crystal & symmetry & system & theory & result & measured \\
\hline
GaAl3PAsSb2 & Amm2, #38 & - & PBEsol+D3(BJ)-ATM & calculated smallest valence-to-conduction band gap at the same k-point 0.314 eV & - \\
HfSn4S4Se6 & P3m1, #156 & constrained to the Sn4GeS4Se6 lattice & r²SCAN+D3(BJ) & calculated smallest valence-to-conduction band gap at the same k-point 1.352 eV & - \\
AlIn4N5 & R3m, #160 & - & HSE & calculated smallest valence-to-conduction band gap at the same k-point 0.982 eV & - \\
Li2MgHgF6 & R3 & - & GW (G0W0 from PBEsol) & calculated smallest valence-to-conduction band gap at the same k-point 6.071 eV & - \\
K2Li2SeTe & P4mm & +2.4% uniaxial strain along [110] & HSE & calculated smallest valence-to-conduction band gap at the same k-point 3.215 eV; energy relative to the unstrained structure 1.862 meV/atom; uniaxial stress (tension positive) 0.896 GPa & - \\
Al2GaP2Sb & I-4m2, #119 & biaxial ε_∥ = +2%, (001) plane & HSE & calculated smallest valence-to-conduction band gap at the same k-point 1.715 eV & - \\
chalcopyrite magnesium silicon nitride & I-42d, #122 & under 5 GPa pressure & mBJ & calculated smallest valence-to-conduction band gap at the same k-point 5.391 eV & MgSiN2 (Pna21): smallest direct gap 6.35 eV (film, optical transmittance) \\
GaIn2P3 & I-4m2, #119 & under 4 GPa pressure & mTASK & calculated smallest valence-to-conduction band gap at the same k-point 2.279 eV & - \\
IrLiS2 & R-3m, #166 & - & HSE & calculated smallest valence-to-conduction band gap at the same k-point 2.278 eV & - \\
SnZr2S5Se & P3m1, #156 & - & LDA & calculated smallest valence-to-conduction band gap at the same k-point 0.923 eV & - \\
Bi3Ga3Te4Se2 & P-1, #2 & - & HSE & calculated smallest valence-to-conduction band gap at the same k-point 0.278 eV & - \\
kesterite SnZnAgCuS4 & - & - & HSE & calculated smallest valence-to-conduction band gap at the same k-point 1.143 eV & SnZnAgCuS4 (I-4): band gap 1.57 eV (film, reflectance) \\
K3RbIn2Sb2 & Pm & - & GGA-PBEsol & calculated smallest valence-to-conduction band gap at the same k-point 0.469 eV & - \\
HgMgTe2 & Pmn2_1, #31 & under 2 GPa pressure & HSE & calculated smallest valence-to-conduction band gap at the same k-point 1.486 eV & - \\
2H-tungsten disulphide & P6_3/mmc, #194 & -4.5% [1-100] uniaxial strain & HSE06+D3(BJ) & calculated smallest valence-to-conduction band gap at the same k-point 2.488 eV & WS2 (P63/mmc): smallest direct gap 1.97 eV (roughly, as the A exciton's energy, at an unstated temperature, by spectroscopic ellipsometry, on exfoliated multilayer flakes) \\
GaAlN2 & Pmmn & -1% biaxial strain in the (100) plane & evGW0@PBEsol & calculated smallest valence-to-conduction band gap at the same k-point 3.929 eV & - \\
ZnNaAs & P6_3mc, #186 & - & GW (G0W0 from r²SCAN) & calculated smallest valence-to-conduction band gap at the same k-point 1.056 eV & - \\
BiLi2Rb4Sb & Amm2, #38 & +1.5% [001] uniaxial strain & LDA & calculated smallest valence-to-conduction band gap at the same k-point 0.569 eV & - \\
Mg2NaKAs2 & P4mm, #99 & - & M06-HF & calculated smallest valence-to-conduction band gap at the same k-point 5.542 eV & - \\
RbYSSe & R3m & - & evGW0@PBEsol & calculated smallest valence-to-conduction band gap at the same k-point 4.343 eV & - \\
Rb2AuCuS2 & C2/m & - & SOGGA11 & calculated smallest valence-to-conduction band gap at the same k-point 1.659 eV & - \\
Cs2GeP2 & Ibam, #72 & biaxial ε_∥ = -3.6%, (100) plane & GGA-PBEsol & calculated smallest valence-to-conduction band gap at the same k-point 1.500 eV & - \\
rhombohedral bismuth triselenide & - & - & LDA (VWN) & calculated smallest valence-to-conduction band gap at the same k-point 0.233 eV & band gap 0.27 eV (tetradymite, 298 K) \\
Ta2BiInO8 & P-1, #2 & biaxial ε_∥ = +0.8%, (001) plane & HSE & calculated smallest valence-to-conduction band gap at the same k-point 4.452 eV; energy relative to the unstrained structure 1.266 meV/atom; ⟨σ_∥⟩ (tension positive) 1.937 GPa & - \\